DFT results

monoclinic HfGe$_{4}$SiN$_{8}$ [#12]; PBE; mean electron effective mass: 0.22 electron masses
monoclinic GeSSe [#11]; PBE+D3(BJ) (remark: doubtful); density of states within about 0.2 eV of the Fermi level: 0.118 states/eV per atom
trigonal TiTaNbN$_{3}$ [#156]; RPBE; density of states within about 0.2 eV of the Fermi level: 0.433 states/eV per atom
hexagonal NbW$_{4}$MoC$_{6}$ [#187]; PET-MAD-S 1.6 (machine-learned potential); elastic constant C44: 193.7 GPa
monoclinic RuCo$_{2}$NiSi$_{8}$ [#12], ε$_{biax}$ = +1% in the (100) plane; r2SCAN; longest distance from Co to its first shell of neighbours: 2.351 Å; strain normal to the (100) plane: -0.891 %
trigonal Co$_{3}$ZnSi$_{5}$ [#156], ε$_{biax}$ = +1.2% in the (0001) plane; GFN1-xTB (tight binding); volume: 14.2 Å³ per atom
cubic RbKCa$_{2}$F$_{6}$ [#225]; MACE-MPA-0+D3(BJ) (machine-learned potential); volume: 18.0 Å³ per atom
trigonal Pt$_{2}$Cu$_{3}$ [#164]; r2SCAN; lowest optical phonon at the zone centre (negative if imaginary): 95.91 cm⁻¹
rhombohedral NaY$_{2}$FeO$_{6}$ [#148]; r2SCAN; net magnetic moment: 0.30 μB per atom
tetragonal LaC2 [I4/mmm], +0.8% uniaxial strain along [001]; MACE-MPA-0 (machine-learned potential); volume: 17.3 Å³ per atom [experimental value: unstrained LaC2 (I4/mmm): volume 16.95 Å³/atom (diffraction)]
CdI2, sheet; LDA; mean electron effective mass: 0.42 electron masses
PtMoS4 [P2/m], at 1 GPa; optB88-vdW; calculated band gap: 0.00 eV
hexagonal Cd$_{3}$Al$_{2}$Pb$_{3}$C$_{2}$ [#187], pressure: 3 GPa; r2SCAN; density of states within about 0.2 eV of the Fermi level: 0.413 states/eV per atom
rutile MnF$_{2}$, +3.6% biaxial strain parallel to (001), zero out-of-plane strain; PBE+U (remark: not the ground state); net magnetic moment: 1.67 μB per atom
cubic SrHF [#216]; HSE06; calculated band gap: 5.90 eV
monoclinic Ge$_{3}$Si$_{3}$N$_{8}$ [#9], ε$_{biax}$ = -1% in the (100) plane; HSE06@PBE; calculated band gap: 4.98 eV
beta-Si$_{3}$N$_{4}$; r2SCAN; elastic constant C33: 570.4 GPa; elastic constant C44: 109.5 GPa; Poisson's ratio (Hill average): 0.280; Vickers hardness (empirical estimate): 19.84 GPa; longitudinal speed of sound in a polycrystal: 11.59 km/s; transverse speed of sound in a polycrystal: 6.407 km/s [experimental value: C33 600 GPa (β, single crystal, single-crystal grains in sintered ceramic), C44 124 GPa (β, whiskers), Poisson's ratio 0.25 (β), microindentation hardness 17 GPa (β), longitudinal speed of sound 10600 m/s (β, ceramic, sintered, acicular grains in fine-grained matrix); Si3N4 (phase not stated): transverse speed of sound 6204 m/s (ceramic)]
rhombohedral Cu$_{3}$TeS$_{3}$Cl [#160], +1% biaxial strain parallel to (11$\bar{2}$0), zero out-of-plane strain; LDA; hole mass (harmonic mean over directions): 0.900 m_e
wurtzite ZnO; PET-OMAD-S (machine-learned potential); shear modulus (Hill average): 38.40 GPa; Young's modulus (Hill average): 105.7 GPa; elastic constant C11: 196.6 GPa; elastic constant C12: 123.2 GPa; elastic constant C13: 106.6 GPa; elastic constant C33: 217.4 GPa [experimental value: shear modulus 45 GPa (hexagonal, 293 K, polycrystal average from single-crystal data), Young's modulus 125 GPa (polycrystal, 298 K), C11 208.8 GPa (wurtzite), C12 121.1 GPa (single crystal, 300 K), C13 106.1 GPa (hexagonal), C33 209.5 GPa (300 K)]
trigonal PtS$_{2}$ [#164], ε$_{biax}$ = -1% in the (0001) plane; r2SCAN+rVV10 (remark: doubtful: it relaxed to a cell whose proportions differ from the given one's by over 8%; without LO-TO splitting); highest zone-center phonon frequency: 348 cm⁻¹ [experimental value: PtS2 (P-3m1): highest zone-centre phonon 343 cm⁻¹ (film, Raman)]
tetragonal NaZnAs [#129]; HSE06@PBE; calculated smallest direct gap: 1.201 eV
Cd3HgS3Se [Pm]; PBEsol; volume: 25.8 Å³ per atom
orthorhombic SnS [#64]; rev-vdW-DF2; volume: 25.2 Å³ per atom [experimental value: SnS (Pnma): volume 24.19 Å³/atom (diffraction)]
Ag2Cu2Al [I4mm], -2.4% biaxial strain in the (001) plane, other dimensions held; PBEsol; density of states within about 0.2 eV of the Fermi level: 0.254 states/eV per atom; energy relative to the unstrained cell: 14.71 meV/atom; mean in-plane stress, positive in tension: -7.220 GPa